{"compound": "CsCl-type SrTe", "space_group": "Pm-3m", "system": "at 1 GPa", "method": "M06-SX", "conduction-band effective mass [m_0]": 0.34}
{"compound": "rhombohedral zirconium molybdenum chromium carbide (Zr2Mo2CrC5)", "space_group": "R3m", "system": "uniaxially strained by +2% along [0001], zero transverse strain", "method": "SevenNet-l3i5 (machine-learned potential)", "E_strained − E_unstrained [meV/atom]": 5.431, "uniaxial stress (tension positive) [GPa]": 7.793}
{"compound": "tetragonal V2Mn intermetallic", "space_group": "I4/mmm", "method": "r2SCAN+SOC", "computed energy band gap [eV]": 0.0}
{"compound": "orthorhombic strontium bismuth tantalum oxide (Sr2BiTaO6)", "space_group": "Amm2", "method": "rSCAN", "remark": "doubtful: it includes the strain energy of another functional's geometry", "heat of formation [eV per atom]": -2.7}
{"compound": "RbCaH3", "space_group": "Pm-3m", "system": "+2.4% biaxial strain in the (001) plane", "method": "TPSS", "remark": "doubtful", "directional harmonic mean hole mass ⟨1/mh*⟩⁻¹ [m_0]": 1.894}
{"compound": "monoclinic cadmium mercury oxide (Cd4HgO5)", "space_group": "C2/m", "method": "SevenNet-0 (machine-learned potential)", "mean atomic volume [Å3/atom]": 14}
{"compound": "alpha-Ga4GeO8", "system": "uniaxial strain ∥ [010]: +3%", "method": "MACE-MPA-0 (machine-learned potential)", "E_strained − E_unstrained [meV/atom]": 7.723, "uniaxial stress (tension positive) [GPa]": 7.205}
{"compound": "full-Heusler MnCo2Si", "system": "(111) plane strained biaxially by +2%", "method": "DFT-PBEsol", "mean atomic volume [Å3/atom]": 11, "experiment": "unstrained MnCo2Si (Fm-3m): volume 11.09 Å³/atom (diffraction)"}
{"compound": "Na2SrSe2", "space_group": "P-3m1", "system": "-1% biaxial strain in the (11-20) plane", "method": "hybrid DFT (HSE06)", "computed energy band gap [eV]": 3.4}
{"compound": "KHBr2", "space_group": "I4/mcm", "system": "+4.5% shear strain between [001] and [100]", "method": "BEEF-vdW", "computed energy band gap [eV]": 4.5}
{"compound": "orthorhombic CH3GeNO", "space_group": "Pnma", "method": "r2SCAN+rVV10", "heat of formation [eV per atom]": -0.2}
{"compound": "tetragonal Nb3Au2 intermetallic", "space_group": "I4/mmm", "method": "DFT (LDA)", "density of electronic states g(E) within roughly 0.2 eV on either side of the Fermi level [states/eV per atom]": 0.708}
{"compound": "orthorhombic BTe", "space_group": "Fmm2", "method": "DFT (r2SCAN)", "computed direct band gap [eV]": 2.683}
{"compound": "tetragonal Mg5PdIn intermetallic", "space_group": "P4/mmm", "method": "DFT (r2SCAN)", "unit cell dimension a [angstrom]": 4.560, "lattice constant c [angstrom]": 7.075, "D_calc [g/cm³]": 3.869, "average distance from each atom to its closest neighbor [angstrom]": 2.816}
{"compound": "rhombohedral La2Co2Ga intermetallic", "space_group": "R-3m", "method": "DFT (r2SCAN)", "density of electronic states g(E) within roughly 0.2 eV on either side of the Fermi level [states/eV per atom]": 1.230}
{"compound": "rhombohedral KBiSeTe", "space_group": "R3m", "method": "PET-MAD-S 1.6 (machine-learned potential)", "elastic stiffness constant C44 [GPa]": 19.26, "Poisson's ratio νH in the Hill approximation": 0.262, "longitudinal acoustic velocity (polycrystalline average) [km s⁻¹]": 3.017, "transverse wave speed cT in a polycrystalline solid [km s⁻¹]": 1.714, "ΘD (elastic) [K]": 175.3}